DFT results

Calculations on InNiCo (space group No. 156) (biaxial ε_∥ = +1%, (0001) plane) with SevenNet-l3i5 (machine-learned potential) yield an average volume per atom of 14.2 Å^3/atom.

In the lab, GeTe (Fm-3m) shows a volume of 27.16 Å³/atom (diffraction). Calculations on β-germanium(II) telluride with WC yield an average volume per atom of 26.5 Å^3/atom.

Calculations on GaCu3N (space group No. 221) (external pressure of 5 GPa) with r2SCAN yield an electronic DOS in a window of about ±0.2 eV centered on the Fermi energy of 0.356 states/eV per atom.

Calculations on Al10InBa10Sb (space group No. 25) with r2SCAN yield a mass per unit volume of 4.348 g/cm^3, an average distance from each atom to its closest neighbor of 3.176 Å, a length of lattice vector a of 6.062 Å, a lattice parameter b of 11.25 Å, a c lattice constant of 10.53 Å and an average distance from the Sb site to its 5 nearest neighbors of 3.566 Å.

With PBE, we obtain for Mg2CdZnO4 (space group P4mm) an elastic modulus C33 of 115.1 GPa, an elastic modulus C44 of 69.33 GPa, a Poisson's ratio ν_H in the Hill approximation of 0.321, a polycrystalline longitudinal sound velocity of 5.961 km/s, a transverse sound velocity v_t of the polycrystalline aggregate of 3.060 km/s and a Θ_D (elastic) of 458.3 K.

With PBE, we obtain for SnPbS2 (space group No. 123) (remark: doubtful: it includes the strain energy of another functional's geometry) a ΔE vs. R-3m order of 0.289 meV/atom.

Calculations on C15 Laves phase V2Ta (under uniaxial strain of -1.5% in the [001] direction) with PBE yield a mass per unit volume of 10.35 g/cm^3, an average distance from each atom to its closest neighbor of 2.652 Å, a smallest first-neighbour distance of tantalum of 2.928 Å, a d_max from Ta to its first coordination shell of 3.090 Å and an average Poisson strain of 0.609 %.

With LDA, we obtain for B3Sb2As (space group No. 44) (+1.5% biaxial strain in (001), no Poisson relaxation) a directionally averaged hole effective mass (harmonic mean) of 0.226 m₀, an E_strain of 6.287 meV/atom and an average in-plane stress (σ_xx + σ_yy)/2 (tensile > 0) of 4.071 GPa.